r2SCAN predicts that ZrTiSi (Ima2) has a volume of 17.5 Å^3/atom.
LDA predicts that Mo2VC2 (R-3m) has a volume of 10.7 Å^3/atom.
r2SCAN gives InGa2N3 (P3m1) (ε_biax = +2.4% in the (0001) plane) a volume of 13.3 Å^3/atom.
TM predicts that Pt2CdGa (P4/mmm) has a volume of 15.6 Å^3/atom.
HISS+SOC predicts that LiScPt (P2_1/m) has a volume of 16.9 Å^3/atom.
PET-OMAD-S+D3(BJ) (machine-learned potential) gives CsRbNa2S2 (P4mm) a volume of 26.6 Å^3/atom.
optB88-vdW gives Sc2InGaN4 (P3m1) (uniaxially strained by -0.8% along [0001]) a volume of 14.1 Å^3/atom.
SOGGA11 gives Y2TaNbO8 (P2) (remark: doubtful: this method may have relaxed the cell to another structure than the given one) a volume of 13.2 Å^3/atom.
PBEsol predicts that CaYZn2 (Fm-3m) has a volume of 22.3 Å^3/atom.
LAK gives Sn (Fm-3m) a volume of 29.8 Å^3/atom. In experiments on Sn (I41/amd), the volume is 27.06 Å³/atom (298 K, diffraction).
vdW-DF3-opt2 predicts that Zn2Al (I4/mmm) has a volume of 15.8 Å^3/atom.
r2SCAN gives Hf2GaSb3 (P-4m2) (P = 1.5 GPa) a volume of 21.8 Å^3/atom.
PBEsol predicts that CsSnGaF6 (P1) (uniaxially strained by -3.6% along [001]) has a volume of 17.9 Å^3/atom.
HSE06 predicts that BaSr2S3 (Immm) has a volume of 30.9 Å^3/atom.
PBEsol predicts that InAl3Sb2As2 (Cm) (+1.6% biaxial strain in the (010) plane) has a volume of 27.7 Å^3/atom.
LDA predicts that In3Al2SbAs4 (R3m) has a volume of 26.4 Å^3/atom.
PET-OMAD-S (machine-learned potential) gives InAlTe3 (R3c) a volume of 29.0 Å^3/atom.
HSE06 predicts that Fe3Co2Ni (P2/m) (remark: doubtful: the cell isn't fully relaxed) has a volume of 12.0 Å^3/atom.
optPBE-vdW predicts that CaSnTeO6 (P312) has a volume of 13.9 Å^3/atom.
PBEsol gives Sc3GaAlN5 (R3m) (uniaxially strained by -1.5% along [0001]) a volume of 12.8 Å^3/atom.
PET-OMat-S (machine-learned potential) predicts that RuCuBi2O6 (R3) (P = 4 GPa) (remark: not the ground state) has a volume of 12.5 Å^3/atom.
r2SCAN gives Zn5S2SeTe2 (R3m) (+1% uniaxial strain along [1-100]) a volume of 23.8 Å^3/atom.
PBEsol gives TaAu (P4/nmm) (uniaxially strained by -1.2% along [100]) a volume of 17.1 Å^3/atom.
EAM (force field) predicts that AgAl5 (P-1) has a volume of 16.6 Å^3/atom.